- yttrium scandium gallium nitride YScGaN3 [P3m1]: DFT-PBE (remark: without LO-TO splitting) top optical phonon 597 cm-1
- sodium lanthanum molybdenum oxide NaLaMoO5 [P4/nmm]: DFT-PBEsol (remark: without LO-TO splitting) top optical phonon 874 cm-1
- NbSe2, sheet: DFT-PBE (remark: without LO-TO splitting) top optical phonon 285 cm-1
- tin hafnium oxide SnHfO4 [Cmmm], constrained to the SnGeO4 lattice: DFT-PBEsol (remark: without LO-TO splitting) top optical phonon 937 cm-1
- SnPtSe2S2, 2D slab, in-plane strain: +4.5%, biaxial: DFT-PBE (remark: without LO-TO splitting) top optical phonon 304 cm-1
- BiTeBr [P6_3mc], constrained to the BiTeCl lattice: rVV10 (remark: without LO-TO splitting) top optical phonon 164 cm-1; vs observed: BiTeBr (ambient-pressure layered phase, BiTeI type, P3m1): highest zone-centre phonon 152 cm⁻¹ (single crystal, 300 K, Raman spectroscopy)
- α-Sn [Fd-3m]: BLYP (remark: without LO-TO splitting) top optical phonon 162 cm-1; vs observed: Sn (alpha (diamond cubic), Fd-3m): highest zone-centre phonon 196.7 cm⁻¹ (film, 300 K, Raman mapping)
- indium tungsten oxide InWO3 [Pm-3m], uniaxial [001] strain of +0.75%: DFT-PBEsol (remark: without LO-TO splitting) top optical phonon 489 cm-1
- zirconium tungsten carbide Zr2WC3 [I4/mmm]: MACE-MPA-0 (machine-learned potential) (remark: without LO-TO splitting) top optical phonon 647 cm-1
- 6H-SiC [P6_3mc], initial structure: P63mc, variant 2: PBE+D3(BJ) (remark: without LO-TO splitting) top optical phonon 942 cm-1; vs observed: SiC (3-layer polytype, F-43m): highest zone-centre phonon 795 cm⁻¹ (Raman)
- SnCdSeTe [R3m]: PET-OMAD-S (machine-learned potential) (remark: without LO-TO splitting) top optical phonon 127 cm-1
- lanthanum zinc antimonide LaZnSb2 [P4/nmm]: MACE-MPA-0 (machine-learned potential) (remark: doubtful: it relaxed to a cell whose proportions differ from the given one's by over 8%; without LO-TO splitting) top optical phonon 162 cm-1